GGA-PBEsol gives Ge2SiSn (I-42d, tetragonal) (-2% biaxial strain in the (001) plane) an E_strained − E_unstrained of 7.599 meV per atom and an average in-plane normal stress (+ tensile, − compressive) of -2.470 GPa. vdW-DF-C09 predicts that zincite (OZn) has a Hill-averaged shear modulus G_H of 26.57 GPa, a Young's modulus (Voigt–Reuss–Hill average) of 75.41 GPa, a total energy per atom referenced to the zinc-blende (B3) structure of -5.44 meV per atom, a Poisson's ratio from the Hill-averaged bulk and shear moduli of 0.419 and a longitudinal sound velocity v_l (polycrystalline) of 5.765 km/s. Experimentally, it has a shear modulus of 45 GPa (hexagonal, 293 K, polycrystal average from single-crystal data), a Young's modulus of 123.5 GPa (polycrystal, 298 K), a Poisson's ratio of 0.357 (zincite) and a longitudinal speed of sound of 6.4 km/s (300 K). LDA (VWN) predicts that Ga2S2Te (I41md, tetragonal) (+3.6% biaxial strain in the (001) plane) has a computed E_g of 1.91 eV. GGA-PBE gives O6Pb2TiZr (P4mm, tetragonal) a unit cell dimension a of 5.663 angstrom, a unit-cell edge length c of 4.461 angstrom, a volumetric mass density of 7.539 g/cm3, a mean distance to the closest neighbouring atom of 2.043 angstrom, a shortest bond length from Zr to its first coordination sphere of 1.964 angstrom and a largest Zr–ligand distance in the first coordination shell of 2.106 angstrom. SevenNet-l3i5 (machine-learned potential) predicts that O9Sr3Ti2Zr (P4/mmm, tetragonal) has a V/N of 13.2 Å^3/atom. PBE+D3(BJ) gives InGaS2 (P-6m2) an E_form of -0.63 eV per atom. GGA-PBEsol gives BCa3N3 (P4/mmm, tetragonal) (+1.5% uniaxial strain along [100]) a V/N of 14.5 Å^3/atom. Experiment gives unstrained BCa3N3 (P4/mmm) a volume of 14.78 Å³/atom (diffraction). MACE-MPA-0 (machine-learned potential) gives Au2CdNiZn4 (R-3m, rhombohedral) an E_form of -0.13 eV per atom. GGA-PBEsol predicts that an ultrathin sheet of BrGaS (on the lattice of CrSBr) has a VBM depth below vacuum of 5.77 eV. r²SCAN gives CTi (P63/mmc, hexagonal) (at 10 GPa) a V/N of 9.8 Å^3/atom. Experimentally, CTi (Fm-3m) at ambient pressure has a volume of 10.13 Å³/atom (diffraction). PBE+D3(BJ) gives AsCl4N2P (Cm, monoclinic) (+1.5% uniaxial strain along [010]) a V/N of 24.2 Å^3/atom. GGA-PBE gives PbZrO3 (Amm2) (-1.2% biaxial strain in the (001) plane) an E_strained − E_unstrained of 3.512 meV per atom and an average in-plane normal stress (+ tensile, − compressive) of -3.086 GPa. PBE+D3(BJ) predicts that 3R-WS2 (R3m) (-0.75% biaxial strain in the (0001) plane) has a unit cell dimension a of 3.133 angstrom, a unit-cell edge length c of 18.18 angstrom, a volumetric mass density of 7.993 g/cm3, a mean distance to the closest neighbouring atom of 2.403 angstrom, a shortest bond length from W to its first coordination sphere of 2.402 angstrom and a largest W–ligand distance in the first coordination shell of 2.403 angstrom. As measured, unstrained WS2 (3R, R3m) has a = 3.16, c = 18.45 Å and a density of 7.73 g/cm³. PET-OMat-S (machine-learned potential) predicts that rorisite (CaClF) has a V/N of 17.7 Å^3/atom. In experiments on it, the volume is 17.23 Å³/atom (diffraction). GGA-PBEsol predicts that FeO6Sr2V (P4/mmm, tetragonal) has a V/N of 11.1 Å^3/atom. rigid-ion Morse (force field) gives MgCoO2 (Cm) a V/N of 12.0 Å^3/atom. PBE+D3 gives S2Sn (Fd-3m, cubic) a compression modulus of 41 GPa. Experiment gives S2Sn (P-3m1) a bulk modulus of 27.9 GPa. LDA gives monoclinic GaInO3 (C2/m, monoclinic) (+1.6% biaxial strain in the (001) plane, other dimensions held) (remark: doubtful) a directionally averaged hole effective mass (harmonic mean) of 4.308 m_e. GGA-PBE predicts that NaLiNb2O6 (R3) (+0.5% biaxial strain in the (10-10) plane) has a V/N of 11.8 Å^3/atom. PBE+D3(BJ) gives zinc-blende GaAs (F-43m) a computed minimum direct energy gap of 0.374 eV. In experiments on it, the band gap is 1.43 eV (zincblende). MACE-MPA-0 (machine-learned potential) predicts that FeNi2Pt (P4mm, tetragonal) (remark: without LO-TO splitting) has an ω_max(Γ) of 249 cm-1. PET-OMat-S (machine-learned potential) predicts that cubic Laves phase CaIr2 has a V/N of 18.1 Å^3/atom. GGA-PBE gives C2SiSn (P63mc, hexagonal) a conduction-band effective mass of 0.32 m_e. GGA-PBE predicts that Al4AsPSb2 (Pm, monoclinic) has a conduction-band effective mass of 0.33 m_e. RPBE gives Al3As2In2P3 (R3m, rhombohedral) (+2.4% biaxial strain in the (0001) plane, other dimensions held) a computed E_g of 1.02 eV. r²SCAN predicts that AlMoPt2 (Pmm2, orthorhombic) has a volumetric mass density of 14.25 g/cm3, a mean distance to the closest neighbouring atom of 2.690 angstrom, a unit cell dimension a of 2.741 angstrom, a unit-cell parameter b of 4.465 angstrom, a unit-cell edge length c of 4.884 angstrom and a mean distance between the aluminum site and the 12 closest atoms of 2.765 angstrom. GGA-PBEsol predicts that wurtzite AlAs (P63mc, hexagonal) has a frequency of the lowest Γ-point optical mode (negative values denote imaginary frequencies) of 66.82 cm-1. GGA-PBEsol gives B3Ru2 (P63/mmc, hexagonal) (+1% biaxial strain in the (0001) plane) a computed E_g of 0.00 eV. GGA-PBEsol gives GeO8Si3 (P3, trigonal) (-2% biaxial strain in the (11-20) plane) a unit-cell edge length c of 8.580 angstrom, a volumetric mass density of 2.510 g/cm3, a mean distance to the closest neighbouring atom of 1.617 angstrom, a shortest bond length from Ge to its first coordination sphere of 1.706 angstrom, a largest Ge–ligand distance in the first coordination shell of 1.738 angstrom and a strain perpendicular to the (11-20) plane of 0.800 %. PW91 predicts that F6NbZr (Fm-3m, cubic) (-0.5% biaxial strain in the (111) plane) has a V/N of 18.2 Å^3/atom. RPBE gives Ba2PbWO6 (I4/m) (on the lattice of Ba2CaWO6) a directionally averaged hole effective mass (harmonic mean) of 0.364 m_e. PET-OMat-S (machine-learned potential) gives Fe4Co3Ni (P4/mmm) a V/N of 11.5 Å^3/atom.